BNbC2 (R3m), on the lattice of BVC2 by revPBE => density of states within about 0.2 eV of the Fermi energy 0.100 states/eV per atom
CaPbF4 (P4/mmm) by rSCAN => orientationally averaged effective hole mass (harmonic average) 2.429 m0
WTiSi2 (Pmc21), +0.75% uniaxial strain along [010] by DFT (r2SCAN) => volume per atom 14 Å^3/atom
gamma-CuBr (F-43m), +0.8% uniaxial strain along [110] by BLYP => volume per atom 26 Å^3/atom; vs observed: unstrained CuBr (F-43m): volume = 23.03 Å³/atom (diffraction)